Computed values

According to DFT-PBEsol, rock-salt sodium bromide (Fm-3m, no. 225) (under +3.38% shear between [110] and [001]) (remark: without LO-TO splitting) has a maximum zone-center phonon frequency (no LO-TO splitting) of 140 cm^-1. In experiments on NaBr (Fm-3m), the highest zone-centre phonon is 135 cm⁻¹ (film, far-infrared transmission).
At the PET-OMAD-S (machine-learned potential) level, Ti3Cu2 (I4/mmm) (at 2 GPa) (remark: without LO-TO splitting) shows a maximum zone-center phonon frequency (no LO-TO splitting) of 290 cm^-1.
According to DFT-r2SCAN, Ti2Cr (Cmcm) (at 4 GPa) (remark: without LO-TO splitting) has a maximum zone-center phonon frequency (no LO-TO splitting) of 286 cm^-1.
At the DFT-r2SCAN level, ordered NbSe0.75S0.25 (P-6m2, no. 187) (P = 10 GPa) (remark: without LO-TO splitting) shows a maximum zone-center phonon frequency (no LO-TO splitting) of 396 cm^-1.
At the DFT-r2SCAN level, Ga4Al2P5Sb (P3m1, no. 156) (fixed Ga4Al2As5Sb cell) (remark: doubtful: differences from other cells or methods may come from unequal k-meshes, smearings or other settings; without LO-TO splitting) shows a maximum zone-center phonon frequency (no LO-TO splitting) of 391 cm^-1.
According to PET-OMat-S (machine-learned potential), PtNi5 (Cmmm, no. 65) (remark: without LO-TO splitting) has a maximum zone-center phonon frequency (no LO-TO splitting) of 265 cm^-1.
According to DFT-r2SCAN, TaTi2SiC4 (P3m1) (-2.4% uniaxial strain along [0001]) (remark: without LO-TO splitting) has a maximum zone-center phonon frequency (no LO-TO splitting) of 778 cm^-1.
According to rVV10, Ga3BiSeTe5 (Cm, no. 8) (fixed BiSb3SeTe5 cell) (remark: without LO-TO splitting) has a maximum zone-center phonon frequency (no LO-TO splitting) of 200 cm^-1.